HSE06 run on rhombohedral Ca2Mn3O8 (space group R-3m) (remark: the magnetic order is undecided) finished: largest site-resolved magnetic moment = 2.65 μB, μ0M = 0.70 T, magnetic energy difference ΔE = E_other − EFM (lowest-energy other order) = 0.0 meV per magnetic atom [lab value: Ca2Mn3O8 (C2/m): ordered moment = 2 μB (for Mn, 4 K, neutron powder diffraction)]
r2SCAN+U run on orthorhombic Ag3Bi2NaNi4O24V6 (space group I212121) (remark: the magnetic order is undecided) finished: largest site-resolved magnetic moment = 1.70 μB, μ0M = 0.00 T, magnetic energy difference ΔE = E_other − EFM (lowest-energy other order) = -1 meV per magnetic atom
r2SCAN+U run on orthorhombic FFeO3Sn (space group Amm2) finished: largest site-resolved magnetic moment = 3.91 μB, μ0M = 0.00 T, magnetic energy difference ΔE = E_other − EFM (lowest-energy other order) = -85 meV per magnetic atom
r2SCAN+U run on orthorhombic Li2Ni3O8Ti (space group P212121) (remark: the magnetic order is undecided) finished: largest site-resolved magnetic moment = 0.96 μB, μ0M = 0.17 T, magnetic energy difference ΔE = E_other − EFM (lowest-energy other order) = 1 meV per magnetic atom
r2SCAN+U run on rhombohedral FeO3Rh (space group R3c) finished: largest site-resolved magnetic moment = 3.88 μB, μ0M = 0.00 T, magnetic energy difference ΔE = E_other − EFM (lowest-energy other order) = -123 meV per magnetic atom
r2SCAN run on Ni15Zn4As (space group P4/mmm) (remark: the magnetic order is undecided) finished: largest site-resolved magnetic moment = 0.55 μB, μ0M = 0.32 T, magnitude of the spin polarization at the Fermi level = 53 %, magnetic energy difference ΔE = E_other − EFM (lowest-energy other order) = 0.0 meV per magnetic atom
r2SCAN+U run on rhombohedral Ni2O3 (space group R-3) finished: largest site-resolved magnetic moment = 1.55 μB, μ0M = 0.51 T, magnetic energy difference ΔE = E_other − EFM (lowest-energy other order) = 4 meV per magnetic atom
r2SCAN run on cubic IrO2 (space group Pa-3) finished: largest site-resolved magnetic moment = 0.28 μB, μ0M = 0.25 T, magnitude of the spin polarization at the Fermi level = 22 %, magnetic energy difference ΔE = E_other − EFM (lowest-energy other order) = 12 meV per magnetic atom
r2SCAN+rVV10 run on hexagonal Er5Ga3 (space group P63/mcm) (remark: 4f moments left out) finished: largest site-resolved magnetic moment = 0.06 μB, μ0M = 0.05 T, magnitude of the spin polarization at the Fermi level = 0.00 %
r2SCAN+U run on monoclinic CuNa2O4Ti (space group C2/m) finished: largest site-resolved magnetic moment = 0.68 μB, μ0M = 0.00 T, magnetic energy difference ΔE = E_other − EFM (lowest-energy other order) = -1 meV per magnetic atom
r2SCAN+U+rVV10 run on monoclinic ClF2V (space group C2/m) finished: largest site-resolved magnetic moment = 1.52 μB, μ0M = 0.00 T, magnetic energy difference ΔE = E_other − EFM (lowest-energy other order) = -13 meV per magnetic atom
r2SCAN run on orthorhombic AlB6CoSc (space group Pmma) finished: largest site-resolved magnetic moment = 0.89 μB, μ0M = 0.00 T, magnitude of the spin polarization at the Fermi level = 0.00 %, magnetic energy difference ΔE = E_other − EFM (lowest-energy other order) = -15 meV per magnetic atom
r2SCAN+rVV10 run on rhombohedral CoS2Zn (space group R3m) finished: largest site-resolved magnetic moment = 2.26 μB, μ0M = 0.00 T, magnetic energy difference ΔE = E_other − EFM (lowest-energy other order) = -126 meV per magnetic atom
r2SCAN+U run on ZnMnO3 (space group R-3) finished: largest site-resolved magnetic moment = 2.65 μB, μ0M = 0.72 T, magnetic energy difference ΔE = E_other − EFM (lowest-energy other order) = 5 meV per magnetic atom
r2SCAN run on tetragonal CaIrRh (space group P4122) finished: largest site-resolved magnetic moment = 0.31 μB, μ0M = 0.12 T, magnitude of the spin polarization at the Fermi level = 16 %, magnetic energy difference ΔE = E_other − EFM (lowest-energy other order) = 8 meV per magnetic atom
r2SCAN+U run on Cu2FeRhO4 (space group P2/m) finished: largest site-resolved magnetic moment = 3.98 μB, μ0M = 0.00 T, magnetic energy difference ΔE = E_other − EFM (lowest-energy other order) = -8 meV per magnetic atom